Calculated properties

With DFT-r2SCAN, we obtain for CsCl-type HoRh a CIE 1976 a* coordinate of 8.
With DFT-r2SCAN, we obtain for Sm2Cr2C3 in C2/m (remark: With all its spins parallel, the crystal lies 12 meV per spin above this order in r2SCAN, which is far more than in the model. So its spins don't follow the model, and none of these values can be relied on) a Curie-Weiss temperature ΘCW (4f moments not included) of 363 K.
Calculations on a W_Ta center in double perovskite barium indium tantalate with r2SCAN with HSE06 band edges (remark: further charges may be stable) yield a ZPL for capture of a valence-band hole (initial charge state 0) of 4.12 eV, a relaxation energy for hole capture in charge state 0 of 0.88 eV, an average vibrational quantum for hole capture by a center of charge 0 of 83 meV, a Huang–Rhys factor S (lower bound, hole capture, q = 0) of 10.5, a classical activation energy for non-radiative capture of a hole by the defect with charge 0 of 3.00 eV and a peak photon energy emitted if hole capture by the 0 charge state is radiative of 3.24 eV.
Calculations on S vacancy in TlBiS2 in R-3m with DFT-HSE06 (remark: further charges may be stable) yield a trap level Et − Ev (+2/0) of 0.64 eV and a trap depth Ec − Et (+2/0) of 0.20 eV.
Calculations on Sc6FeS2 in P-62m with DFT-r2SCAN yield a Curie temp. of 287 K, a magnetic transition temperature from mean-field theory (MFT) of 435 K, a TCW of 435 K, a spin wave (SW) bandwidth WSW of 244 meV, a magnon stiffness constant D of 676 meV Å² and a micromagnetic exchange constant of 2.8 pJ/m.
With G₀W₀@PBE, we obtain for Rb2Cu2TiS4 in P42/mcm, tetragonal (at the r²SCAN equilibrium geometry) a calculated band gap Eg of 3.07 eV. Measurements on it find an optical gap of 2.19 eV (at an unstated temperature, from optical measurements).
Calculations on BaAu2AsSe4 in I222 with r2SCAN+rVV10 yield a magnitude of CQ(Au) of 502 MHz and a position of the highest-frequency peak in the gold NQR spectrum of 251 MHz.
Calculations on HgPdCl6 in P-31c, trigonal with r2SCAN+rVV10 yield an electric field gradient Vzz at Hg of 8.68 ×10²¹ V/m², an electric field gradient asymmetry η at the mercury nucleus of 0.00, a magnitude of CQ(Hg) of 81.2 MHz and a position of the highest-frequency peak in the mercury NQR spectrum of 40.6 MHz.
Calculations on CsTlRuBr6 in P312 with r2SCAN+rVV10 shifted to the HSE06 gap yield an absorption coefficient at 589 nm from direct transitions of 6.0 per μm and an ideal solar cell efficiency for a 0.5 μm thick absorber with direct absorption only of 18.2 %.
With DFT-r2SCAN, we obtain for Rb2U3IrO12 in R-3m, rhombohedral a calculated band gap with SOC of 0.39 eV.
With r2SCAN+rVV10 with HSE06 band edges, we obtain for a Bi2Te3(0001)/YCuS2(001) heterostructure a band offset VBM(film) − VBM(substrate) of 0.43 eV and a band offset CBM(film) − CBM(substrate) of -2.13 eV.
With r2SCAN with HSE06 band edges, we obtain for a Lu_i center in Lu2WO6 in P212121, orthorhombic (growth conditions most conducive to defect formation) (remark: further charges may be stable) a defect formation energy with EF halfway between the VBM and CBM of 0.08 eV.
With r2SCAN + SOC, we obtain for TaFeNiRh in Pmmm, orthorhombic a magneto-crystalline anisotropy energy density K_MCA of 1.48 MJ/m³, a magnetocrystalline anisotropy energy of 0.49 meV per magnetic atom, a μ₀H_a of 9.0 T, a magnetic hardness parameter of 3.29 and a BH_max limit of 34 kJ/m³.
Calculations on Au-197 Mossbauer data on Mg2Pd9Au in P4/mmm, tetragonal with DFT-r2SCAN yield an Au quadrupole splitting of 0.09 mm/s, an electric field gradient Vzz at Au of 0.81 ×10²¹ V/m² and an electric field gradient asymmetry η at the gold nucleus of 0.00.
Calculations on Sr2BiF2 in I4/mmm, tetragonal with DFT-r2SCAN yield a luminous transmittance T_lum for a 10 nm thin film of 84 %.
Calculations on NbP(001) on a SrNb4O6(001) substrate with r2SCAN+rVV10 (remark: the work of separation and contact potential missed their lab checks) yield an ideal work of separation (W_sep) of 0.97 J/m², a shortest interatomic distance across the interface of 2.72 angstrom and a contact potential difference of 1.61 eV.
With r2SCAN + SOC, we obtain for Ba3P4 in Fdd2, orthorhombic (remark: The undoped crystal's own electrons and holes change the coefficient by 10 μV/K or more up to 10¹⁸ per cm³ at 600 K and up to 10¹⁹ at 900 K, and the second set's often at heavier doping and lower temperature too. Those values, of which some even have their sign reversed, hang on the gap, and on giving electrons and holes the same relaxation time. r2SCAN usually makes a gap too narrow. HSE06 gives these bands a gap of 1.09 eV) an undoped c-axis Seebeck coefficient at room temperature of 127 μV K⁻¹.
With GW (G₀W₀@r2SCAN), we obtain for KY2CuS4 in Cmcm, orthorhombic a calculated min. direct gap of 2.46 eV, a calculated band gap with SOC of 2.36 eV and a calculated minimum vertical band gap in the presence of SOC of 2.45 eV.
With r2SCAN + SOC, we obtain for ScTi3Fe8 in R3m, rhombohedral a magneto-crystalline anisotropy energy density K_MCA of -0.0079 MJ/m³ and a magnetocrystalline anisotropy energy of -0.0009 meV per magnetic atom.
Calculations on the 189Os Mössbauer spectrum of CsLi2OsBr8 in P-1 with r2SCAN+rVV10 yield an osmium nuclear quadrupole coupling e²Qq of -9.00 mm/s, an electric field gradient Vzz at Os of -12.6 ×10²¹ V/m² and an electric field gradient asymmetry η at the osmium nucleus of 0.21.
With DFT-r2SCAN, we obtain for Na5Eu4Si4O16F in I-4, tetragonal (calculated at 300 K) a frequency at 50% cumulative lattice thermal conductivity for 100 nm grains of 52 cm⁻¹.
With DFT-r2SCAN, we obtain for Au-197 Mossbauer data on PdCu4Au in P21/m, monoclinic an Au quadrupole splitting of -0.18 mm/s, an electric field gradient Vzz at Au of -1.72 ×10²¹ V/m² and an electric field gradient asymmetry η at the gold nucleus of 0.14.
With r2SCAN + SOC, we obtain for Ta2FeCoRh2Zn2 in P-4m2, tetragonal a magneto-crystalline anisotropy energy density K_MCA of -1.60 MJ/m³ and a magnetocrystalline anisotropy energy of -0.55 meV per magnetic atom.
With DFT-r2SCAN, we obtain for Y3ZnSi2 in Pnma an electric field gradient Vzz at Zn of 1.28 ×10²¹ V/m², an electric field gradient asymmetry η at the zinc nucleus of 0.23, a magnitude of CQ(Zn) of 3.78 MHz and a position of the highest-frequency peak in the zinc NQR spectrum of 1.12 MHz.
Calculations on Nb on Ti's site in La2TiO5 in Pnma (in the growth that favours it most) with r2SCAN with HSE06 band edges yield a defect formation energy with EF halfway between the VBM and CBM of -1.03 eV.
Calculations on Ti5CrMn4 in P4/mmm, tetragonal with DFT-r2SCAN yield a Ti 3d PDOS per atom integrated over occupied states of 2.9, a mean energy of the filled titanium 3d states measured from the Fermi level of -1.75 eV, a Cr 3d PDOS per atom integrated over occupied states of 5.0, a mean energy of the filled chromium 3d states measured from the Fermi level of -2.36 eV, a Mn 3d PDOS per atom integrated over occupied states of 5.9 and a mean energy of the filled manganese 3d states measured from the Fermi level of -1.71 eV.
Calculations on AgS2O7 in P-1 (at 300 K) with DFT-r2SCAN yield a median lifetime of the phonons responsible for heat conduction along the hardest heat-flow direction of 3.2 ps.
Calculations on FeIrSi in Pnma, orthorhombic with DFT-r2SCAN yield a magnon stiffness constant D of 286 meV Å² and a micromagnetic exchange constant of 8.3 pJ/m.
Calculations on TaPdPtCu in I-4m2, tetragonal with DFT-r2SCAN yield an electric field gradient Vzz at Ta of -0.69 ×10²¹ V/m², an electric field gradient asymmetry η at the tantalum nucleus of 0.00, a magnitude of CQ(Ta) of 53.0 MHz and a position of the highest-frequency peak in the tantalum NQR spectrum of 11.4 MHz.
Calculations on La2AlTe in Cmcm, orthorhombic with r2SCAN+rVV10 yield a density of states at the Fermi level of 0.39 per eV per atom and an unenhanced Sommerfeld coefficient γ of 3.72 mJ/(mol K²).
Calculations on a V_Sb center in cubic gallium antimonide with DD-RSH-CAM (remark: further charges may be stable) yield a trap level Et − Ev (+1/-1) of 0.34 eV and a trap depth Ec − Et (+1/-1) of 0.64 eV.
Calculations on PbZrS3 in Pnma with HSE06 + SOC yield an intrinsic thermopower at 900 K with a scattering rate proportional to the density of states of 169 μV K⁻¹.